First-principles data

Crystal & Symmetry & System & Functional & Result & experimental value \\
\hline
Co₃Cu₂Ru & P3m1, trigonal & - & MACE-MPA-0 (machine-learned potential) & shear modulus (Hill average) 79.03 GPa; Young's modulus (Hill average) 207.7 GPa; elastic constant C11 310.8 GPa; elastic constant C12 149.4 GPa; elastic constant C13 105.6 GPa; elastic constant C33 330.2 GPa & - \\
Ti4ZnGeC2 & P-6m2 & - & PET-OMat-S (machine-learned potential) & shear modulus (Hill average) 83.26 GPa; Young's modulus (Hill average) 206.3 GPa; elastic constant C11 270.7 GPa; elastic constant C12 87.51 GPa; elastic constant C13 60.34 GPa; elastic constant C33 234.1 GPa & - \\
Sc₃AlO₆ & R3, rhombohedral & - & MACE-MPA-0 (machine-learned potential) & shear modulus (Hill average) 89.80 GPa; Young's modulus (Hill average) 230.6 GPa; elastic constant C11 320.7 GPa; elastic constant C12 142.5 GPa; elastic constant C13 104.3 GPa; elastic constant C33 270.1 GPa & - \\
quaternary Heusler CoFeMnSi & - & - & MACE-MPA-0 (machine-learned potential) & shear modulus (Hill average) 80.96 GPa; Young's modulus (Hill average) 207.5 GPa; elastic constant C11 205.5 GPa; elastic constant C12 135.1 GPa; elastic constant C44 139.9 GPa; Poisson's ratio (Hill average) 0.282 & - \\
rock-salt indium arsenide & Fm3̄m, cubic & - & PET-MAD-S 1.6 (machine-learned potential) & shear modulus (Hill average) 30.17 GPa; Young's modulus (Hill average) 77.76 GPa; elastic constant C11 133.4 GPa; elastic constant C12 25.19 GPa; elastic constant C44 19.98 GPa; Poisson's ratio (Hill average) 0.288 & InAs (F-43m): shear modulus 29.5 GPa (isotropic average of measured elastic constants), Young's modulus 74 GPa, Poisson's ratio 0.28 (polycrystal) \\
ZnN₂H₄S & P2₁, monoclinic & - & PET-OMAD-S (machine-learned potential) & shear modulus (Hill average) 17.63 GPa; Young's modulus (Hill average) 44.09 GPa; Poisson's ratio (Hill average) 0.250; longitudinal speed of sound in a polycrystal 4.420 km/s; transverse speed of sound in a polycrystal 2.550 km/s; elastic Debye temperature 392.4 K & - \\
PbSnSSe & R3m, rhombohedral & - & MACE-MPA-0 (machine-learned potential) & shear modulus (Hill average) 19.19 GPa; Young's modulus (Hill average) 50.39 GPa; elastic constant C11 71.49 GPa; elastic constant C12 29.09 GPa; elastic constant C13 36.42 GPa; elastic constant C33 57.87 GPa & - \\
TaZr₃C₄ & Pm3̄m, cubic & - & MACE-MPA-0 (machine-learned potential) & shear modulus (Hill average) 206.8 GPa; Young's modulus (Hill average) 506.8 GPa; elastic constant C11 599.6 GPa; elastic constant C12 160.9 GPa; elastic constant C44 198.9 GPa & - \\
Al (aluminum) & - & - & CHGNet 0.3.0 (machine-learned potential) & shear modulus (Hill average) 9.34 GPa; Young's modulus (Hill average) 26.41 GPa; elastic constant C11 60.29 GPa; elastic constant C12 46.43 GPa; elastic constant C44 11.40 GPa; Poisson's ratio (Hill average) 0.414 & shear modulus 27.2 GPa (A1 (fcc), polycrystal), Young's modulus 69 GPa (293 K), C11 107 GPa (face-centred cubic, literature experiment), C12 61.3 GPa (cubic, single crystal, 298 K), C44 28.5 GPa (cubic, single crystal, 298 K), Poisson's ratio 0.34 (bulk) \\
Cs2SnBr6 & Fm-3m & - & LDA & shear modulus (Hill average) 9.73 GPa; Young's modulus (Hill average) 24.92 GPa; elastic constant C11 27.45 GPa; elastic constant C12 14.59 GPa; elastic constant C44 12.85 GPa & - \\
Co₂PdAuGe₄ & Pm, monoclinic & - & PET-OMat-S (machine-learned potential) & shear modulus (Hill average) 42.50 GPa; Young's modulus (Hill average) 114.7 GPa; Poisson's ratio (Hill average) 0.349; longitudinal speed of sound in a polycrystal 4.378 km/s; transverse speed of sound in a polycrystal 2.109 km/s; elastic Debye temperature 283.3 K & - \\
MoTiN₂ & P3m1, trigonal & - & PET-MAD-S 1.6 (machine-learned potential) & shear modulus (Hill average) 31.21 GPa; Young's modulus (Hill average) 89.37 GPa; elastic constant C11 287.9 GPa; elastic constant C12 134.5 GPa; elastic constant C13 179.6 GPa; elastic constant C33 507.6 GPa & - \\
B1 magnesium telluride & - & starting from the P3121 structure & PET-MAD-S 1.6+D3(BJ) (machine-learned potential) & shear modulus (Hill average) 32.62 GPa; Young's modulus (Hill average) 79.55 GPa; elastic constant C11 95.88 GPa; elastic constant C12 22.91 GPa; elastic constant C44 30.27 GPa; energy relative to the rocksalt structure 0.00 meV/atom & - \\
In3PAsSb & P3m1 & - & PET-MAD-S 1.6 (machine-learned potential) & shear modulus (Hill average) 24.09 GPa; Young's modulus (Hill average) 62.78 GPa; elastic constant C11 87.92 GPa; elastic constant C12 36.73 GPa; elastic constant C13 31.99 GPa; elastic constant C33 101.0 GPa & - \\
TiTaBa₂O₆ & P4/mmm, tetragonal & - & MACE-MPA-0 (machine-learned potential) & shear modulus (Hill average) 86.63 GPa; Young's modulus (Hill average) 216.8 GPa; elastic constant C11 292.1 GPa; elastic constant C12 99.20 GPa; elastic constant C13 87.52 GPa; elastic constant C33 199.9 GPa & - \\
ordered CdS₀.₅Te₀.₅ & P3m1, trigonal & - & PET-OMat-S+D3(BJ) (machine-learned potential) & shear modulus (Hill average) 11.77 GPa; Young's modulus (Hill average) 32.60 GPa; elastic constant C11 65.03 GPa; elastic constant C12 40.65 GPa; elastic constant C13 34.61 GPa; elastic constant C33 74.20 GPa & - \\